Calculated properties

With PBE+D3, we obtain for ordered CdS0.5Se0.5 (space group P4/mmm) (P = 8 GPa) a volume of 19.8 Å³/atom.
With r²SCAN+D3(BJ), we obtain for Mo4SSeTe6 (space group Pm) (-1% uniaxial strain along [010]) a volume of 23.6 Å³/atom.
Calculations on Ba2FeSnO6 (space group P4/mmm) with PBEsol yield a volume of 13.1 Å³/atom.
Measurements on unstrained SiC (R3m) find a volume of 10.36 Å³/atom (diffraction). Calculations on 4H-SiC (under uniaxial strain of +2% in the [11-20] direction) with LAK yield a volume of 10.6 Å³/atom.
Calculations on CaGa2P2 (space group R-3m) with PBE yield a volume of 21.5 Å³/atom.
With PBE, we obtain for PtPdAuIn (space group Pmm2) (-0.5% (001) biaxial strain) a volume of 17.2 Å³/atom.
As measured, K2PtCl6 (Fm-3m) has a volume of 24.95 Å³/atom (8 K, diffraction). Calculations on antifluorite K2PtCl6 with PET-OMat-S (machine-learned potential) yield a volume of 27.9 Å³/atom.
Experiment gives Bi2Te3 (R-3m) a volume of 33.87 Å³/atom (diffraction). With PBE+D4, we obtain for Bi2Te3 (space group R-3m) a volume of 33.6 Å³/atom.